DFT results

When Cd3RhLi3Ge (Pmm2, #25) is calculated with DFT-r2SCAN, the energy of formation is -0.3 eV per atom.
When CuCo4La (P-6m2, #187) is calculated with DFT-PBE, the energy of formation is 0.0 eV per atom.
When Li3FeSiO5 (C2) is calculated with r²SCAN+U, the energy of formation is -2.4 eV per atom.
When VLiTe2 (C2/m, #12) is calculated with DFT-r2SCAN, the energy of formation is -0.8 eV per atom.
We ran DFT-r2SCAN on In2Pt4K3 (C2/c, #15) and found that its energy of formation is -0.3 eV per atom.
We ran r²SCAN+rVV10 on TiVO4 (Cmmm) and found that its energy of formation is -3.0 eV per atom.
When Th(BH4)4 (I-42m) is calculated with r²SCAN+rVV10, the energy of formation is -0.3 eV per atom.
We ran DFT-PBE on CrV3Hf2 (R-3m, #166) and found that its energy of formation is 0.0 eV per atom.
When Ta2BAs2 (P-3m1, #164) is calculated with r²SCAN+rVV10, the energy of formation is -0.4 eV per atom.
When Tl4CsF5 (I4/mmm, #139) is calculated with DFT-r2SCAN, the energy of formation is -2.0 eV per atom.
We ran DFT-r2SCAN on CaSrF4 (Pmc21, #26) and found that its energy of formation is -4.2 eV per atom.
In experiments on Na2S (Fm-3m), the formation enthalpy is -365 kJ/mol (298 K, thermochemical tables). We ran r²SCAN+rVV10 on antifluorite Na2S and found that its energy of formation is -1.3 eV per atom.
We ran r²SCAN+U on TiMn4O6 (I-4, #82) and found that its energy of formation is -2.2 eV per atom.
We ran DFT-r2SCAN on ScNi3O3N (Pm-3m, #221) and found that its energy of formation is -1.4 eV per atom.
When ZnHg3Se4 (I-42m, #121) is calculated with r²SCAN+rVV10, the energy of formation is -0.4 eV per atom.
We ran r²SCAN+rVV10 on InRbCs2Cl6 (Fm-3m, #225) and found that its energy of formation is -2.0 eV per atom.